Simulation summary

At the PBEsol+SOC level, Fe4Al3Ge (#229) shows a magnetic moment of 0.21 Bohr magnetons per atom.

At the PBEsol level, CrMo2Pd6Zn3 (Cmmm) (remark: not the ground state) shows a magnetic moment of 0.25 Bohr magnetons per atom.

At the HSE06+D3(BJ) level, CrSiTe3 (#148) (+2.4% uniaxial strain along [1-100]) shows a magnetic moment of 0.60 Bohr magnetons per atom. In experiments on unstrained CrSiTe3 (R-3), the saturation moment per atom is 0.572 μB (single crystal, 2 K, SQUID magnetometry).

According to LDA, CaCuF6 (#148) has a magnetic moment of 0.12 Bohr magnetons per atom.

According to r²SCAN, MnFe2Co3 (P4/mmm) (+1.2% biaxial strain in the (110) plane) has a magnetic moment of 2.34 Bohr magnetons per atom.

According to LDA, NbFe2Ga (#225) (on the lattice of VFe2Ga) has a magnetic moment of 0.00 Bohr magnetons per atom.

At the LDA level, MnHgSe2 (#166) shows a magnetic moment of 0.68 Bohr magnetons per atom.

According to optPBE-vdW, Ti6Co4CuAg (#139) has a magnetic moment of 0.33 Bohr magnetons per atom.